tetragonal NiRh5Ir4 (P4/mmm)
functional: DFT-r2SCAN
lattice constant a: 2.701 angstrom
length of lattice vector c: 18.73 angstrom
mass density: 16.30 g/cm3
mean nearest-neighbour distance: 2.658 angstrom

tetragonal Ni2PdRhGe2 (P4mm), under uniaxial strain of -0.75% in the [100] direction
functional: OFR2
mean density of states in a window of roughly ±0.2 eV centred on EF: 0.399 states/eV per atom

orthorhombic GaInS3 (Cmc21), under uniaxial strain of -0.5% in the [001] direction
functional: rev-vdW-DF2
me*: 0.19 m0

skippenite (Bi2Se2Te) (R-3m), +3.6% uniaxial strain along [0001], other dimensions held
functional: GFN1-xTB (tight binding)
strain energy: 3.628 meV per atom
uniaxial stress (tension positive): 0.990 GPa

δ-TiH2 (Fm-3m), under uniaxial strain of +1% in the [110] direction
functional: DFT (LDA)
cell volume per atom: 7 A^3/atom
experiment: unstrained TiH2 (Fm-3m): volume = 7.42 Å³/atom (diffraction)

cubic RhRb3H6 (Fm-3m)
functional: AM05
bulk modulus B: 25 GPa

tetragonal SnCa4Te5 (I4/mmm), under an applied pressure of 3 GPa
functional: DFT-HSE06
computed Eg (direct): 0.848 eV

monoclinic RuCuSr3O6 (C2/c)
functional: DFT-r2SCAN
net magnetic moment μ: 0.2 Bohr magnetons per atom

hexagonal Co7Ru (P-6m2)
functional: DFT-PBEsol
cell volume per atom: 11 A^3/atom

FePd4Zn (P4/mmm), +2.4% shear strain between [110] and [001]
functional: PET-OMat-S (machine-learned potential)
remark: not the ground state
strain energy: 2.089 meV per atom
τ_shear: 1.922 GPa

monoclinic NbRbP2O8 (C2/m)
functional: DFT-HSE06
computed Eg: 4.3 eV

triclinic C15H10Se2 (P-1)
functional: rVV10
remark: doubtful
direction-averaged hole mass mh (harmonic mean): 4.928 m0

trigonal VTi3Se3Te5 (P3m1)
functional: r2SCAN+rVV10
cell volume per atom: 26 A^3/atom

trigonal TaZrSTe3 (P3m1), -3% biaxial strain parallel to (0001)
functional: DFT (LDA)
computed Eg: 0.0 eV

cubic ZnIrCrTi (F-43m)
functional: PET-OMat-S (machine-learned potential)
frequency of the lowest Γ-point optical mode (negative values denote imaginary frequencies): 168.8 cm-1

hexagonal Ni7Mo (P-6m2)
functional: PET-OMat-S (machine-learned potential)
frequency of the lowest Γ-point optical mode (negative values denote imaginary frequencies): 124.7 cm-1